Within DFT (PBEsol), orthorhombic sodium silver chloride (Na3Ag2Cl5) (space group Immm, No. 71) is found to have a formation energy of -1.28 eV atom⁻¹.

tetragonal zirconium(IV) oxide(100) (film thickness 12.7 Å) was studied in SevenNet-l3i5 (machine-learned potential), where its specific surface energy equals 1.12 J/m². Measurements on ZrO2 (tetragonal, P42/nmc) find a mean surface energy of 0.9 J/m² (nanostructure, surface enthalpy, nanocrystalline samples, area from XRD crystallite size, oxide melt solution calorimetry).

Within PBE0@PBE, a (0001)-oriented surface of rhombohedral indium gallium oxide (InGaO3) (space group R-3, No. 148) (film thickness 4.8 Å) is found to have a computed lowest direct bandgap of 3.550 eV. In the lab, bulk InGaO3 (β-Ga2O3 type, C2/m) shows a band gap of 3.3 eV (approximate).

A15 GaNb3 (space group Pm-3n, No. 223) was studied in PW91, where its cell volume per atom equals 17.4 Å3/atom. As measured, it has a volume of 17.21 Å³/atom (diffraction).

A (100)-oriented surface of tetragonal lanthanum manganese ruthenium silicide (LaMnRuSi2) (space group I-4m2, No. 119) (film thickness 8.1 Å) was studied in DFT (PBEsol), where its E_vac − EF equals 3.94 eV.

Within DFT (PBE), an As_Te center in hexagonal cadmium(II) telluride (substituted fraction x = 1/18) is found to have a lattice parameter a of 4.651 Å, a lattice parameter c of 7.639 Å, an average nearest-neighbor distance at the 4-coordinate dopant site of 2.625 Å and a relative change in volume per atom of -1.339 %.

Within DFT (PBE), cubic palladium ditelluride (space group Pa-3, No. 205) is found to have a cell volume per atom of 25.0 Å3/atom. Experimentally, PdTe2 (P-3m1) has a volume of 23.90 Å³/atom (113 K, diffraction).

Within rev-vdW-DF2, a neutral C_i center in monoclinic nickel hexathiohypodiphosphate (space group C2/m, No. 12) (supercell of 30 atoms) (remark: doubtful) is found to have a net spin magnetization integrated over the cell of 0.364 μ_B and a maximum spin magnetic moment on a single atom of 1.001 μ_B.

A sheet of ZrSnS2Se2 (space group Pm) (3 layers) was studied in HSE06 hybrid DFT (remark: doubtful), where its CBM depth below vacuum equals 6.42 eV.

A neutral Mo vacancy in TiNb2MoN4 (space group Pmm2) (32-atom cell) was studied in DFT (PBEsol), where its mean radial displacement of the defect's first coordination shell (positive outward) equals 0.095 Å and its largest displacement of a host atom equals 0.128 Å.

Within PBEsol+D3(BJ), a neutral V_N center (next to 1 Ge and 2 Si) in tetragonal GeSi5N8 (space group I-4, No. 82) (28-atom supercell, elemental reference states) (remark: doubtful: it includes the strain energy of another functional's geometry) is found to have a formation energy of 4.56 eV.

Within DFT (PBEsol), monoclinic rubidium indium bromide (RbInBr4) (space group P21/c, No. 14) is found to have a minimum atomic pair distance r_min of 2.580 Å.

Within DFT (PBEsol), the (11-20) surface of InBNSb (space group R3m) (7.2 Å film) is found to have a computed energy band gap of 0.00 eV.

Within PBEsol+D3(BJ), a sheet of BiSb3Se3Te3 (remark: doubtful) is found to have a CBM depth below vacuum of 4.25 eV.

Within DFT (PBEsol), an As_Ge center in MnP-type platinum monogermanide (space group Pnma, No. 62) (substituted fraction x = 1/16) is found to have a lattice parameter a of 5.753 Å, a b of 3.714 Å, a lattice parameter c of 6.082 Å, an average nearest-neighbor distance at the 6-coordinate dopant site of 2.607 Å and a relative change in volume per atom of 0.368 %.

Within DFT (PBEsol), a Cu_Zn center (site 2 of 2) in 4H-zinc monosulfide (space group P63mc, No. 186) ((0001)-oriented, in-plane biaxial strain of +1.6%, 1 of 16 sites doped) is found to have a computed largest eigenvalue gap in the neighborhood of the Fermi level of 1.741 eV and a computed highest occupied to lowest unoccupied eigenvalue gap of 0.000 eV. In experiments on undoped ZnS (4H, P63mc), the band gap is 3.85 eV.

The (001) surface of Ti3CN2 (space group Immm) (13.6 Å film) was studied in WC, where its computed energy band gap equals 0.00 eV.

Within DFT-LDA, orthorhombic Zn4S3Se (space group Pmm2, No. 25) (remark: doubtful: it includes the strain energy of another functional's geometry) is found to have a formation energy of -0.82 eV atom⁻¹.

Within r²SCAN+rVV10, a nanosheet of orthorhombic vanadium(III) oxide bromide (space group Pmmn, No. 59) (1 layer thick) is found to have a maximum spin magnetic moment on a single atom of 1.517 μ_B.

Within PET-OMat-S (machine-learned potential), monoclinic scandium aluminum indium nitride (Sc3AlIn2N6) (space group C2/m, No. 12) is found to have a compression modulus of 184 GPa.

ScTaB2 (space group Pmn21) was studied in PET-OMAD-S (machine-learned potential), where its formation energy equals -0.71 eV atom⁻¹.

Within DFT (PBE), Nb3N5 (space group Cmcm) is found to have a computed lowest direct bandgap of 1.059 eV.

Within DFT (PBEsol), hexagonal tantalum tin sulfide (TaSnS2) (space group P63/mmc, No. 194) is found to have a lattice parameter a of 3.286 Å, a lattice parameter c of 17.43 Å, a D_calc of 7.414 g/cm³, an average nearest-neighbor distance of 2.541 Å and a minimum atomic pair distance r_min of 2.456 Å. When it is measured, a = 3.28 Å (powder, X-ray diffraction) and the density is 7.31 g/cm³ (density from cell, neutron powder diffraction).

CuInSnO4 (space group Imma) was studied in DFT (PBEsol), where its average DOS within approximately ±0.4 eV of the Fermi level equals 0.221 states/eV per atom, its DOS spin polarization near EF equals -26.08 % and its maximum spin magnetic moment on a single atom equals 0.180 μ_B.

Within DFT (PBEsol), a (010)-oriented surface of orthorhombic iron nickel boride (FeNiB2) (space group Pmn21, No. 31) (film thickness 15.6 Å) (remark: doubtful) is found to have an E_vac − EF of 4.58 eV.

Within DFT (PBE), BaNiS2 (space group P4/nmm) is found to have a lattice parameter a of 4.413 Å, a lattice parameter c of 8.961 Å, a D_calc of 4.952 g/cm³, an average nearest-neighbor distance of 2.523 Å and a minimum atomic pair distance r_min of 2.306 Å. As measured, it has a = 4.43, c = 8.893 Å (tetragonal, single crystal) and a density of 4.94 g/cm³ (tetragonal, single crystal, directly measured density).

Within DFT (PBE), a neutral V_Ru center in tetragonal ruthenia (space group P42/mnm, No. 136) (supercell of 24 atoms) is found to have an average DOS within approximately ±0.4 eV of the Fermi level of 0.563 states/eV per atom.

Within HSE06@PBE, trigonal AlBP2(11-20) (space group P3m1, No. 156) (film thickness 3.5 Å) is found to have a computed energy band gap of 1.91 eV.

Within DFT-LDA, LiSb (space group P4/mmm) (remark: doubtful) is found to have an average DOS within approximately ±0.4 eV of the Fermi level of 0.350 states/eV per atom.

Within vdW-DF-cx, a nanosheet of monoclinic NbAlN2Br2 (space group Pm, No. 6) (1 layer thick) (remark: doubtful) is found to have an IP of 5.60 eV.

Within PBEsol+D3, a Zn_Cu center in chalcopyrite copper indium disulfide (space group I-42d, No. 122) (substituted fraction x = 1/8) (remark: doubtful: it includes the strain energy of another functional's geometry) is found to have a ΔE_sub of 0.11 eV.

Within DFT (PBE), the (001) surface of InAs (space group Pa-3) (11.1 Å film) is found to have an IP of 4.75 eV. In experiments on InAs (F-43m), the ionisation energy is 5.31 eV (photothreshold).